SiI4 (space group I-42m) was studied in HSE06+D3, where its cell volume per atom equals 48.4 Å3/atom. Experimentally, SiI4 (Pa-3) has a volume of 42.98 Å³/atom (diffraction).

Within SG4, BiMg₆SbN (space group F4̄3m, No. 216) is found to have a cell volume per atom of 19.7 Å3/atom.

Within HSE06, Sn₂Cd₃Se₂Te₃ (space group C2/m, No. 12) is found to have a cell volume per atom of 27.9 Å3/atom.

Within r2SCAN, Ca2FeCuO4 (space group C2/m) (at 4.5 GPa) is found to have a cell volume per atom of 12.2 Å3/atom.

the scandium aluminum nitride ScAl₃N₄ (space group P4̄3m, No. 215) was studied in SCAN, where its cell volume per atom equals 11.4 Å3/atom.

Au₅Al intermetallic (space group P4/mmm, No. 123) was studied in EAM (force field), where its cell volume per atom equals 17.3 Å3/atom.

Within PBEsol, the calcium bismuth hafnium oxide CaBi₂HfO₆ (space group R3, No. 146) (under 8 GPa) is found to have a cell volume per atom of 13.7 Å3/atom.

Within PET-MAD-S 1.6 (machine-learned potential), the strontium barium sulfide Sr₄BaS₅ (space group I4/m, No. 87) is found to have a cell volume per atom of 28.8 Å3/atom.

Within PBEsol, the calcium platinum zinc silicide CaPt₂ZnSi (space group P4/nmm, No. 129) is found to have a cell volume per atom of 17.5 Å3/atom.

Within BEEF-vdW, the barium copper bismuth antimonide Ba₂Cu₂BiSb (space group P4̄m2, No. 115) is found to have a cell volume per atom of 31.5 Å3/atom.

spinel Fe₂CoO₄ (under 1.5 GPa) was studied in r2SCAN, where its cell volume per atom equals 10.7 Å3/atom.

Within r2SCAN, HfTiPd2Ni2Al2 (space group Pmn21) (+1% biaxial strain in the (001) plane) is found to have a cell volume per atom of 14.5 Å3/atom.

V₄Al₂₃ intermetallic (space group P6₃/mmc, No. 194) was studied in r2SCAN, where its cell volume per atom equals 15.8 Å3/atom.

Within r2SCAN, La3Au3Bi4 (space group I-43d) is found to have a cell volume per atom of 28.1 Å3/atom.

Within PBEsol, CeCuCd intermetallic (space group P6̄2m, No. 189) is found to have a cell volume per atom of 20.6 Å3/atom.

Within PET-OMat-S (machine-learned potential), D019 Co₃Mo is found to have a cell volume per atom of 11.4 Å3/atom. In experiments on Co3Mo (P63/mmc), the volume is 11.69 Å³/atom (diffraction).